r2SCAN meta-GGA gives In6Co5 (Immm) an E_f of 0.15 eV atom⁻¹. r2SCAN meta-GGA gives ThAl2 (P6/mmm) an E_f of -0.50 eV atom⁻¹. Measurements on it find a formation enthalpy of -0.485 eV/atom (298 K, direct synthesis calorimetry). r²SCAN+rVV10 predicts that CsRb2Ca2Br7 (I4/mmm) has an E_f of -2.18 eV atom⁻¹. r2SCAN meta-GGA gives NiZr2Sc (P4mm) an E_f of -0.17 eV atom⁻¹.